Zn2GaAl3O8 in R-3m, on the lattice of Zn2InAl3O8 / PBEsol / avg. NN distance r_NN 1.963 Å / average distance from the Ga site to its 6 nearest neighbors 2.024 Å
tetradymite-type Sb2SeTe2, +2% biaxial strain in the (0001) plane / PBE+D3(BJ) / cell length a 4.272 Å / lattice constant c 28.66 Å / density ρ 6.353 g/cm^3 / avg. NN distance r_NN 3.006 Å / d_min(Se–first shell) 3.012 Å / longest Se–neighbour distance in the first coordination sphere 3.012 Å; vs measured: unstrained Sb2SeTe2 (rhombohedral tetradymite, R-3m): a = 4.178, c = 29.896 Å (300 K, hexagonal setting, powder XRD)
Ba2AlTaO6 in P4/mmm / PBE / volume 13.2 A^3/atom
CoCuSb6 in Pmn2_1, +1.5% uniaxial strain along [010] / PBE+D3(BJ) / cell length a 4.019 Å / lattice parameter b 8.358 Å / lattice constant c 10.73 Å / density ρ 7.863 g/cm^3 / avg. NN distance r_NN 2.632 Å / d_min(Co–first shell) 2.596 Å
InGaAl4N6 in Cm, -3% biaxial strain in the (010) plane, other dimensions held / PET-MAD-S 1.6 (machine-learned potential) / energy relative to the unstrained structure 30.28 meV/atom / average of the two in-plane principal stresses (tension taken as positive) -15.03 GPa
TiS2 in P-3m1, -3% biaxial strain in the (0001) plane / GFN1-xTB (tight binding) (remark: doubtful: it relaxed to a cell whose proportions differ from the given one's by over 8%) / minimum optical phonon frequency ω_min at the Γ point (imaginary modes negative) 239.4 cm-1
half-Heusler TiCoSb in F-43m, at 2 GPa / rev-vdW-DF2 (remark: doubtful) / hole effective mass (harmonic mean over directions) 0.776 m_e; vs measured: TiCoSb (half-Heusler C1b, F-43m) at ambient pressure: hole mass = 1.9 m_e (single crystal, heavy holes, ARPES)
ScAlN2 in P4/mmm, +1% uniaxial strain along [100] / PBEsol (remark: without LO-TO splitting) / top zone-centre optical mode 636 cm-1
monoclinic HfO2 in P21/c, +2% biaxial strain in the (001) plane / PW91 / hole effective mass (harmonic mean over directions) 2.215 m_e / energy relative to the unstrained structure 11.55 meV/atom / average of the two in-plane principal stresses (tension taken as positive) 7.611 GPa
InGaAl2O6 in Cm, -3% uniaxial strain along [100] / SevenNet-0 (machine-learned potential) / volume 10.8 A^3/atom
rock-salt ZrN in Fm-3m, at 2 GPa / TPSS / volume 12.0 A^3/atom; vs measured: ZrN (Fm-3m) at ambient pressure: volume = 11.99 Å³/atom (diffraction)
PtNi3GeSi3 in Pm / SCAN / electronic DOS in a window of about ±0.2 eV centered on the Fermi energy 0.270 states/eV per atom
KAu3O2 in P-3m1 / PBE / enthalpy of formation -0.39 eV/atom
W3Mo2Si10 in C2/m / PBEsol / electronic DOS in a window of about ±0.4 eV centered on the Fermi energy 0.124 states/eV per atom
zinc blende GaN / LDA / hole effective mass (harmonic mean over directions) 0.351 m_e; vs measured: GaN (wurtzite, P63mc): hole mass = 0.8 m_e (approximate)
K2AgBi in Cmcm, -0.75% uniaxial strain along [100] / PBE / m_e* 0.16 m_e